## Ba2ZrGeO6 (space group Fm-3m, No. 225)
revPBE0 results
calculated band gap: 6.47 eV

## CdZnSSe (space group P3m1, No. 156)
r²SCAN+D3(BJ) results
calculated band gap: 1.71 eV
experiment: Cd0.5Zn0.5S0.5Se0.5 (wurtzite, P63mc): band gap 2.45 eV (film, 300 K, optical transmission)

## Hg2Zn2Se3Te (space group Cm)
DFT (PBEsol) results
calculated band gap: 0.00 eV

## YScAlN3 (space group P3m1, No. 156), under uniaxial strain of +1.6% in the [1-100] direction
HSE06 hybrid DFT results
calculated band gap: 1.35 eV

## zinc-blende cadmium(II) telluride (space group F-43m, No. 216), under uniaxial strain of +0.8% in the [110] direction
DD-RSH-CAM+SOC results
calculated band gap: 1.48 eV
experiment: unstrained CdTe (F-43m): band gap 1.44 eV

## Pd3In2 (space group P-3m1, No. 164)
HSE06 hybrid DFT results
calculated band gap: 0.00 eV

## zinc-blende cadmium monoxide
LAK results
calculated band gap: 0.19 eV
experiment: CdO (phase not stated): band gap 0.84 eV (indirect)

## MgLuNS (space group P4/mmm, No. 123), at the lattice parameters of MgScNS
TASK results
calculated band gap: 1.29 eV

## CsKRb2Mg4P4 (space group I4mm, No. 107), +2% (100) biaxial strain
HSE06 hybrid DFT results
calculated band gap: 2.08 eV

## silver thioaluminate (space group P3m1, No. 156), +1.5% (11-20) biaxial strain
HSE06 hybrid DFT results
calculated band gap: 2.86 eV
experiment: unstrained AgAlS2 (chalcopyrite, I-42d): band gap 3.13 eV

## Mg3Zn2 (space group Immm)
DFT-LDA results
calculated band gap: 0.00 eV

## YBiOS2 (space group Ima2, No. 46)
HSE06 hybrid DFT results
calculated band gap: 2.35 eV

## MgSc2HfO6 (space group R3, No. 146)
evGW0@r²SCAN results
calculated band gap: 7.42 eV

## TiS2 (space group P63mc), +2.4% biaxial strain in the (0001) plane
HSE12 results
calculated band gap: 1.25 eV
experiment: unstrained TiS2 (C6 (CdI2 type), P-3m1): optical gap 0.7 eV (298 K, near-stoichiometric, slightly Ti-rich)

## SrPtAs (space group P-6m2)
SCAN results
calculated band gap: 0.00 eV
experiment: SrPtAs (P63/mmc): band gap 0 eV (a metal, no gap)

## Ga2Al3Bi5 (space group I-4m2)
r2SCAN meta-GGA results
calculated band gap: 0.00 eV